compound & symmetry & case & functional & calculated band gap [eV] & experiment \\
\hline
AlNi3Pt4 & I4/mmm, no. 139 & - & HSEsol & 0.00 & - \\
GaAl6P4As3 & R3m & +2% biaxial strain in the (11-20) plane & HSE06 & 1.85 & - \\
BaMgSF2 & P4mm & - & MN12-SX & 3.95 & - \\
BeS & P42/mnm, no. 136 & (001) biaxial strain, ε = +3% & LMBJ & 4.65 & unstrained BeS (F-43m): band gap 5.5 eV \\
Hg2Ge2P3Sb & C2, no. 5 & at the lattice parameters of Cd2Ge2P3Sb & HSE06 & 0.26 & - \\
CsK2AsO4 & I-42m, no. 121 & - & HISS+SOC & 6.21 & - \\
TiSi2-type RuAl2 & - & ε_[010] = -1.5%, uniaxial & GW (G0W0@HSE06) & 1.09 & unstrained RuAl2 (Fddd): band gap 0.3 eV (polycrystal, 95% dense, Arrhenius fit of resistivity above 500 K) \\
Au5InSb & P4/mmm, no. 123 & at the lattice parameters of Pd5InSb & r²SCAN & 0.00 & - \\
Ba3AsBr3 & Pm-3m, no. 221 & at the lattice parameters of Sr3AsBr3 & r²SCAN & 0.74 & - \\
ZrRu2Si & Fm-3m, no. 225 & ε_[001] = -1%, uniaxial & HSE06 & 0.78 & - \\
AlScIn2N4 & Cmmm, no. 65 & - & GW (G0W0@HSE06) & 2.25 & - \\
TiIrMgAl & F-43m, no. 216 & - & r2SCAN+D3(BJ)-ATM & 1.11 & - \\
Ag3AuSe2 & R-3c, no. 167 & - & evGW@r2SCAN & 0.86 & Ag3AuSe2 (I4132): band gap 0.9 eV (powder, diffuse reflectance) \\
Sn3GeO8 & P-4m2 & +2% biaxial strain in the (110) plane & GW (G0W0@r2SCAN) & 2.82 & - \\
Mo3PtSe8 & R-3, no. 148 & - & r²SCAN & 0.00 & - \\
Cd4SnGeO8 & C2/m, no. 12 & (010) biaxial strain, ε = +1.5% & HSE06 & 1.83 & - \\